MgPb2S2Se (space group I4/mmm) was studied in HLE16, where its hole mass (harmonic mean over directions) equals 0.477 m_e.
Within MS-B86bl, titanium orthosilicate (space group I-4, #82) (remark: doubtful) is found to have a hole mass (harmonic mean over directions) of 1.677 m_e.
HfSn2GeO8 (space group Pmmm) was studied in HSE, where its computed band gap equals 3.1 eV.
Within HSE, SnPbGe2Te6 (space group P312, #149) (-1% isotropic strain within the (0001) plane) is found to have a computed band gap of 0.0 eV.
TaVCSi (space group P-3m1, #164) was studied in PET-OMAD-S (machine-learned potential), where its formation energy equals -0.6 eV/atom.
GaAl3N3P (space group Amm2, #38) (at 15 gigapascals) was studied in ωB97X, where its volume equals 12 Å³/atom.
Within revTPSS, T′-lanthanum cuprate (space group I4/mmm, #139) (-2% isotropic strain within the (001) plane) is found to have a density of states within about 0.2 eV of the Fermi level of 0.102 states/eV per atom.
Within EV93, Cs2Sn2Br5I (space group Amm2, #38) is found to have a hole mass (harmonic mean over directions) of 0.133 m_e.
Within GGA-PBEsol, Zn2Al3InO8 (space group R-3m) is found to have a volume of 10 Å³/atom.
Within HISS, Ti3Cu4 (space group I4/mmm, #139) is found to have a volume of 14 Å³/atom. As measured, it has a volume of 13.86 Å³/atom (diffraction).
Within DFT-LDA, Sr2MgPbS4 (space group P2/m, #10) is found to have a formation energy of -1.8 eV/atom.
Within GFN1-xTB (tight binding), MgTi2O4 (space group Fd-3m, #227) (uniaxially strained by +1% along [001]) is found to have a density of states within about 0.4 eV of the Fermi level of 1.105 states/eV per atom, an energy relative to the unstrained cell of 0.124 meV/atom and a uniaxial stress, positive in tension of 0.408 GPa.
Within GGA-PBEsol, LiTiRuAs (space group F-43m, #216) is found to have a static dielectric constant of 36.
Within DFT-LDA, Hf2MoTiN2 (space group Amm2, #38) (remark: doubtful: it includes the strain energy of another functional's geometry) is found to have a formation energy of -1.4 eV/atom.
Zn6Te5S (space group Cm) (+1% biaxial strain in the (001) plane) was studied in M05-2X, where its computed band gap equals 4.2 eV.
Within r²SCAN, L12 Pt3Sn (+1% isotropic strain within the (001) plane) is found to have a density of states within about 0.2 eV of the Fermi level of 0.285 states/eV per atom, a mean Fermi velocity of 3.278 10⁵ m/s, an energy relative to the unstrained cell of 2.457 meV/atom and a mean in-plane stress, positive in tension of 2.293 GPa.